## AuCuIn2Pb4 (P3m1)
BEEF-vdW results
remark: doubtful
N(E) within ~0.2 eV of E_F: 0.481 states/eV per atom

## Ti4CoHg (P4/mmm)
MACE-MPA-0 (machine-learned potential) results
elastic tensor component C44: 71.09 GPa
Poisson's ratio from the Hill-averaged bulk and shear moduli: 0.331
longitudinal wave velocity of the polycrystalline aggregate: 5.026 km s⁻¹
S-wave velocity of the polycrystalline material: 2.528 km s⁻¹
elastic-constant Debye temperature T_D: 332.5 K

## Bi2Sb2O3 (R-3m)
rev-vdW-DF2 results
N(E) within ~0.2 eV of E_F: 0.163 states/eV per atom

## Y4AlS3 (I4/mmm)
r2SCAN results
density ρ: 4.372 g/cm³
mean nearest-neighbour (NN) spacing: 2.815 Å
length of lattice vector a: 5.661 Å
c: 11.35 Å
average Al-site bond length (6 nearest neighbors): 2.849 Å

## In2PbMo2O8 (R-3m)
OFR2 results
calculated minimum vertical band gap: 2.370 eV

## β-TeO2, -4.5% isotropic strain within the (001) plane
r2SCAN+D3(BJ) results
harmonic average of the effective mass of holes over crystal directions: 0.786 mₑ
avg. in-plane stress (+ = tension): -4.452 GPa

## In2Sn7 (P-31m)
HSE06 results
remark: doubtful: it includes the strain energy of another functional's geometry
heat of formation: 0.1 eV/atom

## Fe2Pd8Ga (C2/m)
PET-OMat-S (machine-learned potential) results
heat of formation: -0.2 eV/atom

## MgLaIrGe2 (I-4m2), uniaxially strained by +2.4% along [001]
TPSS results
mean atomic volume: 20 Å^3/atom

## CaSnSb2O8 (C2/m)
SevenNet-l3i5+D3(BJ) (machine-learned potential) results
heat of formation: -1.8 eV/atom

## Ti5In (Cmmm), uniaxially strained by +1.5% along [010]
r2SCAN results
mean atomic volume: 18 Å^3/atom

## Hf4FeZn3 (P4/mmm), FM
HSE12s results
calculated energy band gap: 0.0 eV

## CaZrSeO6 (P312)
HSE06 results
heat of formation: -2.2 eV/atom

## CdMnSe2 (Cm), -1.6% isotropic strain within the (001) plane
r2SCAN results
maximum first-shell Mn–neighbour separation r_max: 2.550 Å
(001) out-of-plane strain: 1.564 %

## β-PbO, P = 0.5 GPa
r2SCAN+D3(BJ) results
mean atomic volume: 19 Å^3/atom
expt.: PbO (Pbcm) at ambient pressure: volume = 19.08 Å³/atom (diffraction)

## TiWCo4Ag2 (P-4m2)
MACE-MPA-0 (machine-learned potential) results
Hill shear modulus: 60.57 GPa
Young's modulus (Voigt–Reuss–Hill average): 162.3 GPa
elastic tensor component C11: 223.2 GPa
elastic tensor component C12: 177.9 GPa
elastic tensor component C13: 127.5 GPa
elastic tensor component C33: 218.1 GPa

## ZrRu3N4 (Cmmm), P = 3 GPa
rev-vdW-DF2 results
N(E) within ~0.2 eV of E_F: 0.937 states/eV per atom

## CuMnGaS3 (P1), up-down-up-down spin configuration
PBEsol+U results
largest on-site spin moment: 4.177 μ_B
energy relative to the ferromagnetically initialized state: -4.807 meV per Mn atom

## ordered LaBi2O4Br0.5Cl0.5 (I4/mmm)
MS0 results
harmonic average of the effective mass of holes over crystal directions: 0.932 mₑ

## HfVS4 (P-3m1)
PBEsol+DMFT results
largest screened d-shell local moment in the paramagnetic phase: 0.887 μ_B
largest instantaneous d-shell magnetic moment: 1.907 μ_B
QP mass enhancement: 1.797

## B2NP (Pmma)
r2SCAN+D3(BJ) results
conduction-band effective mass: 0.24 mₑ

## Ge2S5 (C2/m)
PET-OMat-S (machine-learned potential) results
heat of formation: 0.0 eV/atom

## C4H12CuN2O4 (P2_1/c)
mTASK results
remark: doubtful: the run may have ended in a false, metastable or unconverged electronic or spin state
calculated energy band gap: 1.9 eV

## C2HgN2 (I-42d), +3% shear, axes [110] and [001]
HSE06+BSE results
binding energy E_b of the lowest-energy direct exciton: 1.580 eV
lowest bright exciton energy: 5.124 eV
589 nm refractive index with excitonic contributions included: 1.739
expt.: unstrained C2HgN2 (tetragonal, I-42d): refractive index = 1.645 (at 589 nm, single value for anisotropic crystal)

## Lu3AlO6 (Cmc2_1), +2.4% isotropic strain within the (100) plane
PBEsol results
E(ε) − E(0): 13.71 meV per atom
avg. in-plane stress (+ = tension): 7.702 GPa

## ordered Mg0.4Hg0.4Zn0.2Te (I-4m2), ε_biax = +2% in the (001) plane, all other strains zero
SevenNet-l3i5 (machine-learned potential) results
E(ε) − E(0): 6.187 meV per atom
avg. in-plane stress (+ = tension): 1.380 GPa

## Mg2AuAlTe4 (I-42m), in the Mg2AgAlTe4 lattice
HSE06 results
calculated energy band gap: 2.0 eV

## MnFe3Pd3Ni (Pmm2), at 4 GPa
PBEsol results
mean atomic volume: 13 Å^3/atom

## C4H9N7 (P2_1/m)
EV93 results
remark: doubtful
conduction-band effective mass: 2.49 mₑ

## Ni2Mo3O8 (P63mc)
PBEsol results
remark: doubtful: a label or description may not fit the structure that was computed
mean atomic volume: 11 Å^3/atom

## Na4Cr3NiO8 (P2/m)
PBE+U results
mean atomic volume: 11 Å^3/atom

## FeNi2Ag (P4/mmm)
SevenNet-0 (machine-learned potential) results
remark: doubtful: it relaxed to a cell whose proportions differ from the given one's by over 8%; without LO-TO splitting
highest-frequency Γ mode without LO–TO splitting: 239 1/cm